Simulation summary

1. Mg2SnZn2O5 in R3m: PBEsol (remark: without LO-TO splitting) highest phonon wavenumber at q = 0 (without LO–TO splitting) 593 1/cm
2. CuAl2AsSe2 in I-4m2: PBEsol (remark: without LO-TO splitting) highest phonon wavenumber at q = 0 (without LO–TO splitting) 396 1/cm
3. ordered Cd0.75Zn0.25Se in Amm2: r²SCAN (remark: without LO-TO splitting) highest phonon wavenumber at q = 0 (without LO–TO splitting) 195 1/cm
4. rutile-type ZrO2 in P42/mnm, at 6 GPa: r²SCAN (remark: without LO-TO splitting) highest phonon wavenumber at q = 0 (without LO–TO splitting) 810 1/cm [experimental value: ZrO2 (monoclinic, P21/c) at ambient pressure: highest zone-centre phonon 753 cm⁻¹ (powder, Raman spectroscopy)]
5. MoSiGe in P3212, at 3 gigapascals: r²SCAN (remark: without LO-TO splitting) highest phonon wavenumber at q = 0 (without LO–TO splitting) 364 1/cm
6. Co2N in Pnnm, [010], [100] shear strain component = +1.8%: PBEsol (remark: without LO-TO splitting) highest phonon wavenumber at q = 0 (without LO–TO splitting) 660 1/cm
7. anticotunnite Li2S, -1.5% (100) biaxial strain: r²SCAN+D3(BJ) (remark: without LO-TO splitting) highest phonon wavenumber at q = 0 (without LO–TO splitting) 509 1/cm [experimental value: unstrained Li2S (Fm-3m): highest zone-centre phonon 373 cm⁻¹ (powder, Raman spectroscopy)]
8. AuBiS2 in R-3m: PBEsol (remark: without LO-TO splitting) highest phonon wavenumber at q = 0 (without LO–TO splitting) 395 1/cm
9. Al7As2Sb5 in R3m, +1% [11-20] uniaxial strain: PET-OMAD-S (machine-learned potential) (remark: without LO-TO splitting) highest phonon wavenumber at q = 0 (without LO–TO splitting) 350 1/cm
10. Pt2Au3 in R-3m, -1% (0001) biaxial strain: PBEsol (remark: without LO-TO splitting) highest phonon wavenumber at q = 0 (without LO–TO splitting) 165 1/cm
11. Cs4Na2PAs in P-6m2: r²SCAN (remark: without LO-TO splitting) highest phonon wavenumber at q = 0 (without LO–TO splitting) 160 1/cm
12. CaBi2S4 in Cmcm: PBEsol (remark: without LO-TO splitting) highest phonon wavenumber at q = 0 (without LO–TO splitting) 292 1/cm
13. Ti2Os in P-3m1: SevenNet-l3i5 (machine-learned potential) (remark: without LO-TO splitting) highest phonon wavenumber at q = 0 (without LO–TO splitting) 258 1/cm
14. K2NiF4-type Ca2SiO4 in I4/mmm: HSE06 (remark: without LO-TO splitting) highest phonon wavenumber at q = 0 (without LO–TO splitting) 741 1/cm
15. ordered K1.5Rb0.5S in P-4m2, at 0.5 gigapascals: r²SCAN (remark: without LO-TO splitting) highest phonon wavenumber at q = 0 (without LO–TO splitting) 193 1/cm
16. SrYAgS2Se in Cmcm: PBEsol (remark: without LO-TO splitting) highest phonon wavenumber at q = 0 (without LO–TO splitting) 276 1/cm